According to mBJ, ordered Sn0.75Ge0.25O2 [Pmmm] (+2.25% shear deformation between [001] and [010]) has a hole conductivity effective mass (directional harmonic mean) of 2.225 m_0.
According to r2SCAN, AlNb5Ru7Ti [Amm2] (remark: doubtful: the average over energy may be far from the value at the Fermi level itself, and can even change the other way) has a N(E) within ~0.4 eV of E_F of 0.673 states/eV per atom.
According to PBEsol, cubic bismuth fluoride (starting from the P-43m structure) has a calculated energy band gap of 4.1 eV.
At the PET-OMat-S (machine-learned potential) level, ordered AgCl0.5Br0.5 [P3m1] shows a cell volume per atom of 30 Å³ per atom.
According to PBEsol, CWZr [P3m1] has a single-crystal elastic constant C13 of 136.5 GPa, a single-crystal elastic constant C33 of 423.4 GPa, a single-crystal elastic constant C44 of 56.14 GPa, a Poisson's ratio (Hill) of 0.366, a polycrystalline longitudinal elastic wave velocity v_l of 5.342 km/s and a transverse wave speed c_T in a polycrystalline solid of 2.454 km/s.
In the lab, SnO2 (P42/mnm) shows an electron mass of 0.3 m_e (density-of-states). According to r2SCAN, stannic oxide [C2/c] has a CBM effective mass of 0.30 m_0.
According to GFN1-xTB (tight binding), Ge2Si3C5 [P3m1] (-1.5% biaxial strain in the (0001) plane) has a cell volume per atom of 11 Å³ per atom.
At the PBEsol level, hcp elemental silver [P6_3/mmc] shows a N(E) within ~0.2 eV of E_F of 0.286 states/eV per atom and a mean Fermi speed of 13.35 10⁵ m/s.
In experiments on Na2CO3 (C2/m), a = 8.92, b = 5.245, c = 6.05 Å (single crystal, 295 K, single-crystal X-ray diffraction, on the paper's own axes). In experiments on unstrained Na2CO3 (C2/m), the density is 2.509 g/cm³. At the PBE level, Na2CO3 [C2/m] (-0.75% biaxial strain in the (001) plane) shows a lattice constant a of 8.891 Å, a b-axis length of 5.300 Å, a cell parameter along the c axis of 6.189 Å, a calculated density of 2.469 g/cm3, an average nearest-neighbour interatomic distance of 1.687 Å and a shortest center-to-vertex distance in the O coordination polyhedron of 1.300 Å.
At the LDA level, B2 cobalt monosilicide (remark: doubtful) shows a net magnetic moment μ of 0.2 Bohr magnetons per atom.
At the r2SCAN level, ordered Cd0.25Zn0.75S0.75Se0.25 [R3m] shows a CBM effective mass of 0.17 m_0.
According to SevenNet-l3i5 (machine-learned potential), LuMgO4Y [I4mm] has a formation enthalpy of -3.1 eV/atom.